Simulation summary

DFT-PBEsol predicts that PdRu$_{6}$Sn$_{4}$ (P3m1, No. 156) (P = 9 GPa) has a DOS within ~0.4 eV of E$_{F}$ of 0.962 states/eV per atom and a maximum atom-resolved spin moment of 0.021 μ_B. GFN1-xTB (tight binding) predicts that PbNb6S16 (Amm2) (at 4 GPa) (remark: doubtful: it relaxed to a cell whose proportions differ from the given one's by over 8%) has a cell volume per atom of 18.7 Å³/atom. DFT-HSE06 gives Ba$_{2}$OTe (P4/nmm, No. 129) (remark: doubtful: two programs disagree under PBEsol) a mean nearest-neighbor separation of 2.786 Å and a min. Ba–1NN distance of 2.436 Å. HSE03 predicts that HfZrIr2Co2In2 (P-4m2) (-1.6% biaxial strain in the (001) plane) has a computed band gap of 0.00 eV. HSE06+D3 predicts that I$_{3}$OP (Pmn2$_{1}$, No. 31) (+1% axial strain in the [001] direction) (remark: doubtful: the differences between the cells may be largely numerical noise or rounding) has a computed direct band gap of 3.267 eV. r²SCAN+D3(BJ) gives C$_{4}$H$_{8}$N$_{10}$O$_{8}$ (P$\bar{1}$, No. 2) (P = 3 GPa) a computed band gap of 2.75 eV. PET-MAD-S 1.6+D3(BJ) (machine-learned potential) gives GaHSiSr (P3m1, No. 156) ((10$\bar{1}$0)-plane biaxial strain: +2.4%, cell clamped out of plane) (remark: without LO-TO splitting) a highest-frequency Γ mode without LO–TO splitting of 1082 cm-1. PET-OMAD-S (machine-learned potential) gives BiPbRb (P6$_{3}$mc, No. 186) (biaxial ε$_{∥}$ = +2%, (11$\bar{2}$0) plane) a total energy per atom referenced to zero strain of 2.367 meV per atom and an average of the two in-plane principal stresses (tension taken as positive) of 0.485 GPa. rVV10 predicts that C$_{16}$H$_{11}$ClO (P1, No. 1) (biaxial ε$_{∥}$ = +0.5%, (001) plane) (remark: doubtful) has a m$_{e}$* of 6.19 m₀. DD-r²SCANH gives discandium trisulfide (Fddd, No. 70) (P = 0.5 GPa) a computed band gap of 2.21 eV. Experiment gives Sc2S3 (Fddd) at ambient pressure a band gap of 2.53 eV (powder, diffuse reflection spectroscopy). DFT-HSE06 gives CdPbSSe (R3m, No. 160) an E$_{form}$ of -0.54 eV/atom. MS1 predicts that fluorite-type PtSn$_{2}$ (biaxial ε$_{∥}$ = -1.5%, (111) plane) has a cell volume per atom of 22.0 Å³/atom. In experiments on unstrained PtSn2 (Fm-3m), the volume is 22.19 Å³/atom (diffraction). DFT-r2SCAN predicts that N$_{3}$Ta$_{4}$ (I4/mmm, No. 139) has a DOS within ~0.2 eV of E$_{F}$ of 0.268 states/eV per atom. HSE06+BSE predicts that C$_{2}$H$_{6}$Cl$_{2}$STe (P2$_{1}$, No. 4) has a binding energy of the lowest Q = 0 exciton of 1.517 eV and a lowest bright exciton energy of 2.696 eV. PET-MAD-S 1.6 (machine-learned potential) gives Al$_{5}$As$_{3}$B$_{3}$Bi$_{5}$ (R3m, No. 160) a minimum optical phonon frequency ω$_{min}$ at the Γ point (imaginary modes negative) of 22.33 cm-1. DFT-HSE06 predicts that C$_{2}$MoTa (P$\bar{6}$m2, No. 187) (+2.25% [0001]/[11$\bar{2}$0] shear strain) has a computed band gap of 0.00 eV. DFT-PBEsol predicts that BaCaSr2Zn2Bi4 (Cm) (-1.5% biaxial strain in the (001) plane) has a cell volume per atom of 32.3 Å³/atom. DFT-r2SCAN predicts that MgO$_{7}$Si$_{2}$Sn (C2, No. 5) (in the unit cell of MgTiSi$_{2}$O$_{7}$) has a median optical excitation energy of 12.79 eV. DFT-r2SCAN gives Al$_{4}$As$_{3}$Ga$_{4}$Sb$_{5}$ (P3m1, No. 156) (biaxial ε$_{∥}$ = -1.5%, (11$\bar{2}$0) plane) a total energy per atom referenced to zero strain of 4.913 meV per atom and an average of the two in-plane principal stresses (tension taken as positive) of -1.977 GPa. DFT-HSE06 predicts that CdPb$_{4}$S$_{5}$ (I4/mmm, No. 139) (uniaxial [100] strain of +2%, laterally clamped) has a computed direct band gap of 1.378 eV, a total energy per atom referenced to zero strain of 2.379 meV per atom and a uniaxial tensile stress (negative in compression) of 1.603 GPa. AM05 gives B1 cadmium(II) selenide a DOS within ~0.2 eV of E$_{F}$ of 0.327 states/eV per atom and a Fermi-surface average of v$_{F}$ of 4.006 10⁵ m/s. DFT-r2SCAN predicts that MgNa$_{2}$Se$_{4}$Sn (I$\bar{4}$, No. 82) has a m$_{e}$* of 0.31 m₀. MACE-MPA-0 (machine-learned potential) predicts that γ-MgH2 (Pbcn) (-1.6% uniaxial strain along [010]) has a cell volume per atom of 10.0 Å³/atom. When unstrained MgH2 (P42/mnm) is measured, the volume is 10.27 Å³/atom (diffraction). DFT-PBEsol gives Fe$_{5}$MnPt$_{2}$ (Pmmm, No. 47) a net magnetic moment μ of 2.13 μB per atom. MACE-MPA-0 (machine-learned potential) predicts that AgCo$_{3}$NbNi (Cm, No. 8) (ordering with Cm symmetry, 42% of pairs unlike) has a transverse wave speed c$_{T}$ in a polycrystalline solid of 3.031 km/s and an elastic Debye temperature θ$_{D}$ of 431.1 K. r²SCAN+D3(BJ) predicts that InGa2TeSe2 (P3m1) (at 1.5 GPa) has a cell volume per atom of 26.7 Å³/atom. HSE06+D3(BJ) predicts that TaSn2SSe5 (P3m1) (remark: doubtful: it includes the strain energy of another functional's geometry) has an E$_{form}$ of -0.55 eV/atom. DFT-r2SCAN predicts that Au$_{2}$MgS$_{4}$Si (I$\bar{4}$2m, No. 121) has a minimum optical phonon frequency ω$_{min}$ at the Γ point (imaginary modes negative) of -54.68 cm-1. MACE-MPA-0 (machine-learned potential) gives AsBa$_{4}$O$_{6}$ (R$\bar{3}$c, No. 167) an elastic stiffness constant C$_{44}$ of 29.22 GPa, a Poisson's ratio (Voigt–Reuss–Hill average) of 0.272, an isotropic aggregate V$_{P}$ of 4.293 km/s, a transverse wave speed c$_{T}$ in a polycrystalline solid of 2.404 km/s and an elastic Debye temperature θ$_{D}$ of 301.6 K. r²SCAN+rVV10 gives CoSiTi (F$\bar{4}$3m, No. 216) a cell volume per atom of 14.1 Å³/atom. TPSS gives Rb2AsGeH (P21/m) (remark: doubtful: it includes the strain energy of another functional's geometry) an E$_{form}$ of -0.31 eV/atom. rVV10 predicts that As$_{2}$PbSn (R3m, No. 160) (+1.2% [11$\bar{2}$0]/[1$\bar{1}$00] shear strain) has a DOS within ~0.2 eV of E$_{F}$ of 0.551 states/eV per atom, a Fermi-surface average of v$_{F}$ of 6.737 10⁵ m/s, a total energy per atom referenced to zero strain of 0.280 meV per atom and a shearing stress of 0.266 GPa.